First-principles data

In experiments on AgAuCl4 (C2/c), the volume is 24.88 Å³/atom (diffraction).
Task: estimate the HSE06+D3(BJ) result for silver tetrachloroaurate (AgAuCl₄) [C2/c].
Answer: atomic volume 24.1 Å^3/atom

Task: estimate the GGA-PBEsol result for TiCu₃ [P4/mmm].
Answer: formation energy -0.03 eV/atom